First-principles data

## ordered Ge<sub>0.25</sub>Si<sub>0.75</sub> [#160], under an applied pressure of 4 GPa
DFT-PBE results
remark: without LO-TO splitting
top zone-centre optical mode: 506 cm-1
expt.: Ge0.25Si0.75 (diamond-type random alloy, Fd-3m): highest zone-centre phonon = 502 cm⁻¹ (film, 300 K, Raman scattering)

## ordered Ga<sub>0.25</sub>Al<sub>0.75</sub>As [#38], (100)-plane biaxial strain: +2.4%, cell clamped out of plane
PET-MAD-S 1.6 (machine-learned potential) results
remark: without LO-TO splitting
top zone-centre optical mode: 363 cm-1

## Al<sub>3</sub>CuNi [#164]
SevenNet-l3i5 (machine-learned potential) results
remark: without LO-TO splitting
top zone-centre optical mode: 378 cm-1

## PbZrO<sub>3</sub> (lead(II) zirconate) [#99]
rev-vdW-DF2 results
remark: without LO-TO splitting
top zone-centre optical mode: 548 cm-1

## WMoS4, sheet
r2SCAN+SOC results
remark: without LO-TO splitting
top zone-centre optical mode: 459 cm-1

## InScO<sub>3</sub> [#167]
DFT-PBE results
remark: without LO-TO splitting
top zone-centre optical mode: 616 cm-1

## YAlO<sub>3</sub> (yttrium monoaluminate) [#74]
DFT-PBE results
remark: without LO-TO splitting
top zone-centre optical mode: 734 cm-1

## rock-salt barium monosulfide
DFT-PBEsol results
remark: without LO-TO splitting
top zone-centre optical mode: 148 cm-1
expt.: highest zone-centre phonon = 150 cm⁻¹ (infrared reflection TO mode)